tetragonal K2SBrCl5 [I4mm]
functional: DD-r2SCANH
computed energy band gap: 3.59 eV

triclinic Y2C3N6 [P-1], Rh(Y) center, sublattice concentration 1/6
functional: DFT-HSE06
computed largest gap near E_F: 1.960 eV
computed highest occupied to lowest unoccupied eigenvalue gap: 1.960 eV

tetragonal CdSnZn2Te4 [I-4]
functional: DFT-HSE06
lattice parameter along the a axis: 6.582 Å
lattice parameter c: 12.71 Å
volumetric mass density: 5.262 g cm⁻³
avg. NN distance r_NN: 2.748 Å
smallest interatomic separation: 2.669 Å

orthorhombic InNiO3(100) slab [Pnma], film 10.6 angstroms in thickness
functional: DFT-PBEsol
D(E) averaged from about 0.2 eV below to about 0.2 eV above E_F: 0.351 states/eV per atom
spin polarization near E_F: -18.52 %

tetragonal HfCoSi(100) slab [P4/nmm], film 7.4 angstroms in thickness
functional: DFT (LDA)
D(E) averaged from about 0.2 eV below to about 0.2 eV above E_F: 0.724 states/eV per atom

tetragonal Ca2Ir4ZnGa3 [P-4m2], Al(Ga) center (5-fold site), dopant: Al, 16.7%
functional: DFT-HSE06
D(E) averaged from about 0.4 eV below to about 0.4 eV above E_F: 0.262 states/eV per atom

Mg4Zr2AgAu3Ga4 [Pm]
functional: DFT-r2SCAN
reflectance at 589 nm: 43.67 %
refractive index at 589 nm: 3.172
Im(ñ) at 589 nm: 2.262
refractive index at 193 nm: 0.985
Im(ñ) at 193 nm: 1.957

W3CrB4 [P1]
functional: DFT-r2SCAN
lattice parameter along the a axis: 3.072 Å
b-axis lattice constant: 3.086 Å
lattice parameter c: 8.599 Å

Ca7MgC16 [Fmmm]
functional: DFT-HSE06
average volume per atom: 16.8 Å3/atom

tetragonal ZnO(110) slab [I4cm], film 9.0 angstroms in thickness
functional: DFT (LDA)
computed min. direct gap: 1.363 eV
expt.: bulk ZnO (P63mc): band gap 3.4 eV

KGa [Pnma], (010) surface, 8.9 Å film
functional: mTASK
computed energy band gap: 0.24 eV

monoclinic PdCuP2O7 [C2], F(O) center (site 3 of 4), sublattice concentration 1/21
functional: SevenNet-0 (machine-learned potential)
remark: not the ground state; doubtful: it relaxed to a cell whose proportions differ from the given one's by over 8%
substitutional energy: -0.77 eV

orthorhombic BaAg2SiSe2Te2(110) slab [Fmm2], film 14.5 angstroms in thickness
functional: rMS-RPBEl
IP: 4.90 eV

triclinic Ti3Rh3Pt3CuPd2 [P-1]
functional: AM05
D(E) averaged from about 0.4 eV below to about 0.4 eV above E_F: 0.544 states/eV per atom

C40 TaSi2 [P6422], (11-20) surface, 5.6 Å film
functional: HSEsol
remark: doubtful: it includes the strain energy of another functional's geometry
γ_surf: 2.75 J/m2

tetragonal KNa2NiO2 [I4/mmm]
functional: LDA+U
spin polarization near E_F: -99.97 %
maximum local spin moment: 0.782 μ_B

K2VCl3F [Immm]
functional: PBEsol+DMFT
remark: not the ground state
largest persistent d-electron local moment in the paramagnet: 2.965 μ_B
max. d-shell μ_inst: 3.020 μ_B

Ti5C4O [Immm], (001) surface, 7.6 Å film
functional: DFT-PBEsol
γ_surf: 3.71 J/m2

cubic Y3AlO [Pm-3m], Vac(O)^{×} center, calculated in a cell of 40 atoms
functional: SCAN
D(E) averaged from about 0.4 eV below to about 0.4 eV above E_F: 0.613 states/eV per atom

hexagonal W2MoSe2Te4 [P-6m2], Fe(Mo) center, sublattice concentration 1/4
functional: TM
remark: doubtful: the moment doesn't fit the electron count, so bands are partly filled on this k-mesh
total spin moment m_s of the cell: 2.23 μ_B
maximum local spin moment: 2.393 μ_B

tetragonal Ni4Cu3 [I4/mmm]
functional: DFT-HSE06
D(E) averaged from about 0.2 eV below to about 0.2 eV above E_F: 0.352 states/eV per atom
spin polarization near E_F: -40.13 %
maximum local spin moment: 0.909 μ_B

CoNiAgAl3 [I4/mmm]
functional: DFT-r2SCAN
average volume per atom: 13.1 Å3/atom

rhombohedral Zr2W2C3 [R-3m], Hf(W) center, sublattice concentration 1/8
functional: HISS
D(E) averaged from about 0.4 eV below to about 0.4 eV above E_F: 0.252 states/eV per atom

rhombohedral InGaAl3Sb5(11-20) slab [R3m], film 6.6 angstroms in thickness
functional: HISS
electron affinity (EA): 4.62 eV

cubic CaAg2In(110) slab [Fm-3m], film 7.3 angstroms in thickness
functional: DFT-HSE06
remark: doubtful
D(E) averaged from about 0.2 eV below to about 0.2 eV above E_F: 0.370 states/eV per atom

monoclinic Cd3ZnS3Te [Cm]
functional: Stillinger-Weber (force field)
min. optical phonon freq. at Γ (imag. as negative): 77.55 cm⁻¹

monoclinic Ag2Al(010) slab [Cm], film 8.7 angstroms in thickness
functional: DFT-r2SCAN
remark: doubtful
D(E) averaged from about 0.2 eV below to about 0.2 eV above E_F: 0.296 states/eV per atom

tetragonal Ba2MgCu3As4 [P-4m2], Vac(As)^{×} center (site 2 of 3), 30-atom cell, chemical potentials of the pure elements
functional: r2SCAN+rVV10+SOC
remark: doubtful: it includes the strain energy of another functional's geometry
energy of formation: 0.98 eV

triclinic Mg2Sc3Ag3 [P-1], Mg(Ag)^{×} center (8-fold site), calculated in a cell of 32 atoms
functional: DFT-PBEsol
remark: doubtful: it relaxed to a cell whose proportions differ from the given one's by over 8%
D(E) averaged from about 0.4 eV below to about 0.4 eV above E_F: 0.892 states/eV per atom

beta′-MoO3, Cu(Mo) center (site 2 of 2), sublattice concentration 1/8
functional: DFT-HSE06
remark: doubtful: the cell isn't fully relaxed
substitutional energy: 11.12 eV

InAl5Sb6 [Cm], Te substituting for Sb (site 6 of 6), 1 in 18
functional: DFT-PBEsol
computed largest gap near E_F: 0.669 eV
computed highest occupied to lowest unoccupied eigenvalue gap: 0.000 eV

trigonal Zr6RuBi2 [P31m], Hf(Zr) center (14-fold site), sublattice concentration 1/18
functional: DFT-HSE06
D(E) averaged from about 0.4 eV below to about 0.4 eV above E_F: 0.670 states/eV per atom